Computed values

According to PBEsol, a vanadium-on-silver substitution in wurtz-stannite Ag2CdGeS4 (1 in 8) has a calculated width of the largest electronic gap close to E_F of 0.227 eV and a calculated energy gap between occupied and unoccupied states of 0.000 eV. When undoped Ag2CdGeS4 (orthorhombic) is measured, the band gap is 2.32 eV. At the LMBJ level, O substituting for N (next to 5 Al and 1 Ga) in Ga2Al5N7 (C2/m) (3.57% O) shows a calculated width of the largest electronic gap close to E_F of 4.193 eV and a calculated energy gap between occupied and unoccupied states of 0.000 eV. At the CAM-B3LYP level, Mo substituting for Nb in NbOBrI2 (C2/m) (1 in 6) shows a calculated width of the largest electronic gap close to E_F of 3.672 eV, a calculated energy gap between occupied and unoccupied states of 3.672 eV and a total magnetization of the cell of 1 μ_B. At the evGW0@r2SCAN level, Sr2InTaO6 (strontium indium tantalum oxide) (C2/m) shows a calculated width of the largest electronic gap close to E_F of 6.232 eV and a calculated energy gap between occupied and unoccupied states of 6.232 eV. Experiment gives Sr2InTaO6 (P21/c) a band gap of 3.84 eV (powder, diffuse reflectance). According to HSE06+D3(BJ), Br1 Cl3 W1 (C2/m) (remark: doubtful) has a calculated width of the largest electronic gap close to E_F of 1.093 eV. According to r²SCAN, Cu1 F6 Ge1 (P-1) has a calculated width of the largest electronic gap close to E_F of 2.533 eV and a calculated energy gap between occupied and unoccupied states of 1.128 eV. At the HSE06 level, a S_Se center (site 1 of 3) in Be2ZnSe3 (beryllium zinc selenide) (Cc) (1 in 18) shows a calculated width of the largest electronic gap close to E_F of 3.591 eV and a calculated energy gap between occupied and unoccupied states of 3.591 eV. According to GW (G₀W₀@r2SCAN), a Br_O center (site 1 of 6) in Bi2 O12 S3 (C2/c) (1 in 24) (remark: doubtful) has a calculated width of the largest electronic gap close to E_F of 2.898 eV. At the DD-r2SCANH level, a neutral V_S center (site 1 of 4) in Cd6ZnS7 (cadmium zinc sulfide) (I-4m2) (28-atom cell) shows a calculated width of the largest electronic gap close to E_F of 2.213 eV and a calculated energy gap between occupied and unoccupied states of 2.213 eV. At the HSE06 level, a neutral N vacancy (site 1 of 3) in Ga6N5P (R3) (24-atom cell) shows a calculated width of the largest electronic gap close to E_F of 0.974 eV, a calculated energy gap between occupied and unoccupied states of 0.467 eV, a total magnetization of the cell of 1 μ_B and a highest spin moment of any atom of 0.092 μ_B. According to HSE06+D3(BJ), a Sn_S center in α-mercuric sulfide (1 in 12) has a calculated width of the largest electronic gap close to E_F of 0.778 eV and a calculated energy gap between occupied and unoccupied states of 0.778 eV. As measured, undoped HgS (P3121) has a band gap of 2.0 eV (red form). According to HSE06, Mg2ZnWO6 (magnesium zinc tungsten oxide) (R3) has a calculated width of the largest electronic gap close to E_F of 4.556 eV and a calculated energy gap between occupied and unoccupied states of 4.556 eV. According to BEEF-vdW, ordered Cd0.5Zn0.5Te (P1) has a calculated width of the largest electronic gap close to E_F of 0.906 eV and a calculated energy gap between occupied and unoccupied states of 0.906 eV. At the mTASK level, a neutral V_Nb center in TaNbO5 (tantalum niobium oxide) (C2) (28-atom cell) shows a calculated width of the largest electronic gap close to E_F of 2.715 eV and a calculated energy gap between occupied and unoccupied states of 2.715 eV. According to evGW0@r2SCAN, As2S5 (C2/c) has a calculated width of the largest electronic gap close to E_F of 2.525 eV and a calculated energy gap between occupied and unoccupied states of 2.525 eV. Experimentally, As2S5 (amorphous) has an optical gap of 2.2 eV (optical absorption edge). According to HSE06, Al substituting for Ge in MgLa2GeO6 (R-3) (1 in 4) has a calculated width of the largest electronic gap close to E_F of 5.778 eV, a calculated energy gap between occupied and unoccupied states of 0.000 eV, a total magnetization of the cell of 1 μ_B and a highest spin moment of any atom of 0.074 μ_B.